PBE run on HfS₂, neutral vacancy on the S sublattice in a sheet, calculated in a cell of 36 atoms (remark: doubtful) finished: total spin magnetic moment of the cell = 0.490 μ_B, largest local spin magnetic moment μ_spin = 0.032 μ_B
MS2 run on V₆BiSb₃ (R3m) (remark: doubtful: it includes the strain energy of another functional's geometry) finished: excess enthalpy over a mechanical mixture of R3̄m V₃Sb₂ and R3̄m V₃Bi₂ = 14.25 meV atom⁻¹
PBE+D3(BJ) run on zinc-blende CdTe (F4̄3m), (110) surface, 7.0 Å slab finished: CBM depth below vacuum = 3.8 eV; vs lab value: CdTe (zinc blende, F-43m): electron affinity 4.28 eV (300 K)
PET-OMat-S (machine-learned potential) run on In₄Ga₂PSb₅ (P3m1) finished: volume per atom = 33 Å^3/atom
PBE run on MgGeP2 (Pna21), (010) surface, 12.2 Å film finished: IP = 5.5 eV
LDA run on α-Bi₂Pd (C2/m), (110) surface, 8.2 Å slab finished: WF = 4.4 eV
PBE run on TaInS2 (P-6m2), (11-20) surface, 10.0 Å film finished: mean nearest-neighbor separation = 2.550 angstrom, geometric slab thickness excluding atomic radii = 8.546 angstrom, min. internuclear distance = 2.342 angstrom
PBEsol run on BiSbSeTe2 (P1), neutral Te vacancy (site 4 of 4), 30-atom cell finished: calculated largest energy gap near the Fermi level = 0.202 eV, calculated highest occupied to lowest unoccupied eigenvalue gap = 0.202 eV
LDA run on Mg4ZnO5 (R-3m), Al substituting for Mg (site 2 of 2), 1 in 16 (remark: doubtful) finished: total spin magnetic moment of the cell = 0.120 μ_B, largest local spin magnetic moment μ_spin = 0.034 μ_B
PW91 run on RhRu₂ (P3̄m1), (0001) surface, 13.2 Å slab (remark: doubtful: it includes the strain energy of another functional's geometry) finished: surface formation energy = 2.8 J/m²
r2SCAN run on Al₃PAsSb (P3m1), neutral vacancy on the Al sublattice (next to 3 P and 1 Sb), calculated in a cell of 24 atoms (remark: doubtful: the moment doesn't fit the electron count, so bands are partly filled on this k-mesh) finished: total spin magnetic moment of the cell = 1.443 μ_B, largest local spin magnetic moment μ_spin = 0.261 μ_B
HSE06@PBE run on ordered GeS₀.₅Se₀.₅ (P2₁/m), nanosheet, layer number N = 1 finished: calculated lowest direct band-gap energy E_dir = 1.810 eV; vs lab value: bulk GeS0.5Se0.5 (alloy, Pnma): smallest direct gap 1.38 eV (polarised absorption and photoreflectance)
SevenNet-0 (machine-learned potential) run on NiFe (R3̄m), (101̄0) surface, 5.7 Å slab finished: surface formation energy = 2.2 J/m²
r2SCAN+rVV10 run on Fe₆PtAu (P4/mmm), neutral vacancy on the Fe sublattice (next to 8 Fe and 4 Pt), calculated in a cell of 32 atoms finished: electronic density of states near the Fermi level (within about 0.4 eV) = 0.781 states/eV per atom, degree of spin polarisation around E_F = -67.90 %, total spin magnetic moment of the cell = 68.48 μ_B, largest local spin magnetic moment μ_spin = 3.040 μ_B
PBEsol run on ordered Sn₀.₅Ge₀.₅ (F4̄3m) finished: ΔE_f = 0.0 eV atom⁻¹
RPBE run on Ge₂SiN₄ (Cc), neutral N interstitial, calculated in a cell of 28 atoms finished: total spin magnetic moment of the cell = 1 μ_B, largest local spin magnetic moment μ_spin = 0.321 μ_B
HSE06@PBE run on InP, (110)-oriented film, slab thickness of about 13 Å finished: calculated lowest direct band-gap energy E_dir = 1.579 eV
PBEsol run on WGe (P213), (001) surface, 5.0 Å film finished: electronic density of states near the Fermi level (within about 0.2 eV) = 0.552 states/eV per atom
PBE+D3 run on AgCuZn₂ (P4/mmm), (110) surface, 6.4 Å slab finished: calculated bandgap = 0.0 eV
WC run on SrPb₂Sn₃O₆, nanosheet (remark: doubtful) finished: CBM depth below vacuum = 1.2 eV
PBE run on MoGeSi (I4mm), (110) surface, 9.2 Å slab finished: WF = 4.2 eV
AM05 run on La₂Bi (I4/mmm), (100) surface, 9.3 Å slab finished: surface formation energy = 0.9 J/m²
PBE run on AuIn₂, (111)-oriented film, slab thickness of about 11 Å finished: WF = 4.0 eV
rev-vdW-DF2 run on SnGeSSe (P2₁/m), nanosheet, 2-layer slab finished: IP = 4.9 eV
PW91 run on HgMg₃Zn₂S₄Se₂ (Cm) (remark: doubtful: it includes the strain energy of another functional's geometry) finished: excess enthalpy over a mechanical mixture of Cm HgZn₅S₄Se₂ and Cm HgMg₅S₄Se₂ = 9.386 meV atom⁻¹
HSE06 run on rutile TiO₂ (P4₂/mnm), at a (001) biaxial strain of -1% finished: calculated largest energy gap near the Fermi level = 3.415 eV, calculated highest occupied to lowest unoccupied eigenvalue gap = 3.415 eV; vs lab value: unstrained TiO2 (rutile, P42/mnm): band gap 3.0 eV (direct)
LDA run on GeGa2Te4 (R3m), sheet, 1 layer (remark: doubtful) finished: WF = 5.1 eV
r2SCAN run on monoclinic WO₃ (P2₁/c), neutral vacancy on the O sublattice (site 3 of 6), supercell size: 32 atoms, chemical potential limit: O-rich (remark: doubtful: it includes the strain energy of another functional's geometry) finished: defect formation enthalpy ΔH_f = 4.8 eV
rev-vdW-DF2 run on CdI2-type FeBr2 (P-3m1), sheet, 3 layers finished: electronic density of states near the Fermi level (within about 0.2 eV) = 0.939 states/eV per atom, degree of spin polarisation around E_F = -100 %, largest local spin magnetic moment μ_spin = 3.452 μ_B
LDA run on antifluorite Li₂Te, (111) surface, 7.4 Å slab finished: CBM depth below vacuum = 1.8 eV
r2SCAN run on pseudobrookite-type MgTi₂O₅, (001) surface, 5.0 Å slab finished: surface formation energy = 1.5 J/m²
PBE run on ordered PbTe₀.₂₅Se₀.₇₅ (C2/m) finished: calculated bandgap = 0.7 eV